## BaGaGeH in P3m1
LDA (VWN) results
remark: doubtful: the gap is so narrow that the bands may be crossed or inverted
calculated band gap E$_{g}$: 0.1 eV

## L10 AuCu in P4/mmm
DFT (PBE) results
volume: 15 Å³/atom
expt.: volume 14.39 Å³/atom (diffraction)

## Hf$_{3}$TaB$_{8}$ in P6/mmm
PET-OMAD-S (machine-learned potential) results
formation energy from the elements: -1.0 eV/atom

## Ca3NSb in Pm-3m
DFT (PBEsol) results
lattice parameter along the a axis: 4.811 Å
mass density: 3.818 g/cm^3
average nearest-neighbour interatomic distance: 2.605 Å
average distance from Ca to its 2 nearest neighbors: 2.405 Å
expt.: a = 4.854 Å (diffraction)

## Ni$_{2}$Si in I4/mmm, in the Pt$_{2}$Si lattice
DFT (r2SCAN) results
net magnetization: 0.0 μB/atom

## NaCl-type LaSe, +1.5% isotropic strain within the (001) plane
PET-OMat-S (machine-learned potential) results
softest optical mode frequency at q = 0 (negative if unstable): 161.2 cm⁻¹

## NaInO2 in R-3m, -0.5% uniaxial strain along [0001]
DFT (PBEsol) results
remark: doubtful
directional harmonic mean hole mass ⟨1/m$_{h}$*⟩⁻¹: 1.452 m_e

## α-Ta2C in P-3m1
DFT (PBEsol) results
phonon-limited basal-plane resistivity at 300 K: 15.97 uOhm cm
c-axis electron-phonon resistivity at 300 K: 12.96 uOhm cm
λ: 0.180
electron mean free path at 300 K: 17.77 nm
expt.: resistivity 49 μΩ cm (293 K)